First-principles data

crystal, space group, system, theory, result, lab value
β′-AgCd, -, -, PET-OMat-S (machine-learned potential), cell volume per atom 19.5 Å³ per atom, volume = 18.46 Å³/atom (diffraction)
MnCo2Pd, "Pmm2, No. 25", fixed MnCo2Ni cell, GGA-PBEsol, DOS within ~0.2 eV of E_F 1.431 states/eV per atom; mean Fermi velocity ⟨v_F⟩ 1.874 10⁵ m/s; spin polarisation near the Fermi level 25.88 %; maximum local spin moment 1.848 μB, -
TlBi2, "P6/mmm, No. 191", -, vdW-DF-cx, DOS within ~0.2 eV of E_F 0.488 states/eV per atom; mean Fermi velocity ⟨v_F⟩ 10.48 10⁵ m/s, -
IrV3O6, "R3m, No. 160", -3% equibiaxial strain in (0001), PET-OMAD-S (machine-learned potential), cell volume per atom 20.2 Å³ per atom, -